Simulation summary

KLu2FeSe6 [R-3] / HISS / net spin moment: 0.1 μ_B/atom
Na3H2At [I4/mmm], -2% biaxial strain in the (001) plane / rev-vdW-DF2 / mean atomic volume: 21 Å3/atom
B2AsN [P-4m2], at 4 GPa / PBEsol / wavenumber of the lowest-lying optical phonon at the Brillouin zone centre (negative if imaginary): 306.6 cm⁻¹
Al6P5Sb [P3m1] / MS-B86bl / heat of formation: -0.5 eV/atom
LaScPt2Zn [I-4m2] / rMS-RPBEl / density of states within about 0.2 eV of the Fermi energy: 0.687 states/eV per atom
LuCuAl [P63mc], on the lattice of LuCuSn / LDA / density of states within about 0.2 eV of the Fermi energy: 0.622 states/eV per atom
Ga2Al3N5 [R3m] / MACE-MPA-0 (machine-learned potential) / mean atomic volume: 11 Å3/atom
InGaSTe2 [Cc], -1.5% biaxial strain in the (001) plane / GW (G0W0@HSE06) / calculated direct band gap: 2.464 eV
KLiAgVTe4 [I-4] / r²SCAN+SOC / mean atomic volume: 33 Å3/atom
Sr2BN2I [R-3m] / BEEF-vdW / polycrystalline shear modulus in the Voigt-Reuss-Hill approximation: 15.86 GPa / VRH Young's modulus: 42.07 GPa / elastic stiffness c11: 73.09 GPa / elastic stiffness c12: 30.22 GPa / elastic stiffness c13: 22.33 GPa
tetragonal zircon BiVO4 [I41/amd], +1.6% uniaxial strain along [100] / PBEsol (remark: without LO-TO splitting) / maximum zone-center phonon frequency (no LO-TO splitting): 856 cm⁻¹ [observed: unstrained BiVO4 (I41/amd): highest zone-centre phonon = 858 cm⁻¹ (Raman)]
Ta5Pd [Cmmm] / HSE06 / mean atomic volume: 17 Å3/atom
K2LiI2Br [Immm] / PBEsol / mean atomic volume: 35 Å3/atom
B2 PdCu [Pm-3m], -0.5% biaxial strain in the (111) plane / PBEsol / wavenumber of the lowest-lying optical phonon at the Brillouin zone centre (negative if imaginary): 220.5 cm⁻¹
Zr3AgZn2 [P4/mmm], -0.8% biaxial strain in the (001) plane / r2SCAN / calculated VBM–CBM gap: 0.0 eV
Pt2PdSi [Fmmm] / LDA / density of states within about 0.2 eV of the Fermi energy: 0.252 states/eV per atom
LuZrSbO6 [P312] / vdW-DF2 / elastic stiffness c33: 156.9 GPa / elastic stiffness c44: 79.61 GPa / polycrystalline Poisson's ratio ν (Hill average): 0.279 / longitudinal wave velocity of the polycrystalline aggregate: 5.985 km/s / S-wave velocity of the polycrystalline material: 3.313 km/s / elastic Debye temperature θ_D: 457.2 K
FrGe2F5 [I4/mmm] / r2SCAN / mass density: 5.590 g/cm3 / average nearest-neighbor distance: 2.303 Å / unit-cell edge length a: 4.403 Å / lattice parameter c: 14.20 Å / average Ge-site bond length (5 nearest neighbors): 2.207 Å
In2Ga3P3As2 [R3m], +0.5% biaxial strain in the (11-20) plane / HSE06 / calculated direct band gap: 0.871 eV / E_strain: 0.570 meV/atom / mean in-plane stress (negative in compression): 0.773 GPa
L12 Pt3Sn [Pm-3m], -0.5% biaxial strain in the (111) plane / HISS+SOC (remark: without LO-TO splitting) / maximum zone-center phonon frequency (no LO-TO splitting): 185 cm⁻¹
TiTaCr4 [F-43m] / PBEsol / mean atomic volume: 13 Å3/atom
InAl3P2As2 [R3m], +1% biaxial strain in the (0001) plane / PBEsol / wavenumber of the lowest-lying optical phonon at the Brillouin zone centre (negative if imaginary): 50.98 cm⁻¹ / ⟨ε_∞⟩: 9.651 / static refractive index n(0) averaged over directions: 3.107 / Δn (n_e − n_o): -0.003
In3AlSbPAs2 [Cm] / PET-MAD-S 1.6 (machine-learned potential) / polycrystalline shear modulus in the Voigt-Reuss-Hill approximation: 27.82 GPa / VRH Young's modulus: 71.79 GPa / polycrystalline Poisson's ratio ν (Hill average): 0.290 / H_V (empirical estimate): 4.200 GPa / longitudinal wave velocity of the polycrystalline aggregate: 4.318 km/s / S-wave velocity of the polycrystalline material: 2.346 km/s
SiO2 [I4/m] / SOGGA / mean atomic volume: 9 Å3/atom [observed: SiO2 (P3221): volume = 12.55 Å³/atom (diffraction)]
Cd3GeI8 [R-3m], -0.5% biaxial strain in the (0001) plane / r²SCAN+rVV10 / E_strain: 0.295 meV/atom / mean in-plane stress (negative in compression): -0.266 GPa
AgCuZnSiSe4 [I-4], +1% biaxial strain in the (100) plane / HSE06 / lattice parameter c: 11.81 Å / mass density: 5.215 g/cm3 / average nearest-neighbor distance: 2.388 Å / shortest Si nearest-neighbour distance: 2.302 Å / longest Si bond length in the first coordination shell: 2.303 Å / ε_zz (z normal to the (100) plane): -1.250 %
Ag3As [Pm-3m] / r2SCAN / calculated VBM–CBM gap: 1.6 eV
RbScZnCl6 [P312] / SevenNet-l3i5+D3(BJ) (machine-learned potential) / B_0: 20 GPa
Fe3Ge [Fm-3m], +1.2% uniaxial strain along [111] / r2SCAN / mean atomic volume: 12 Å3/atom [observed: unstrained Fe3Ge (P63/mmc): volume = 12.21 Å³/atom (diffraction)]
ZnPb4SSe4 [Imm2] / LDA+U (remark: doubtful: the gap is so narrow that the bands may be crossed or inverted) / calculated direct band gap: 0.558 eV
Fe2NiB2 [P2/m] / MGGAC / net spin moment: 1.1 μ_B/atom
InGa4Sb3Te3 [Pmm2] / r2SCAN / heat of formation: -0.3 eV/atom